Q: What does DFT (PBE) give for Hf2TiVO8 (Cm)?
A: The largest spin moment on one atom is 1.071 μB.

Q: What does DFT (PBE) give for HMnO₂ (Pnma) (remark: doubtful)?
A: The largest spin moment on one atom is 2.934 μB.

Q: What does HSE06 hybrid DFT give for FeGaO₃ (R32) (remark: not the ground state)?
A: The largest spin moment on one atom is 4.011 μB.
Experiment gives FeGaO3 (Pna21) an ordered moment of 3.9 μB (for Fe, Fe1 site).

Task: estimate the PBE+U result for NaCaCoF6 (C2/c).
Answer: largest spin moment on one atom 3.270 μB

Q: What does DFT (PBE) give for Hf₄FeSb₂ (I4/mcm)?
A: The largest spin moment on one atom is 0.370 μB.

Task: estimate the SCAN result for NdRh₂As₂ (P4/nmm).
Answer: largest spin moment on one atom 2.793 μB

Task: estimate the r2SCAN meta-GGA result for VSnS₄ (P-3m1).
Answer: largest spin moment on one atom 1.182 μB

Task: estimate the HSE06 hybrid DFT result for BaTi2HfO6 (R32).
Answer: largest spin moment on one atom 0.649 μB

Q: What does DFT-LDA give for BaMnSbBi (I4/mmm)?
A: The largest spin moment on one atom is 3.789 μB.

Q: What does PBE+rVV10L give for CdCl2-type CoCl₂ (+1.6% uniaxial deformation along [11-20])?
A: The largest spin moment on one atom is 2.524 μB.
In experiments on unstrained CoCl2 (rhombohedral, R-3m), the ordered moment is 3.1 μB (for Co, neutron diffraction).

Q: What does DFT (PBEsol) give for CoAg₂Al (P3m1) (-0.75% uniaxial deformation along [11-20]) (remark: doubtful)?
A: The largest spin moment on one atom is 1.122 μB.

Task: estimate the revPBE result for an atomically thin sheet of MnBr₂ (remark: not the ground state).
Answer: largest spin moment on one atom 4.463 μB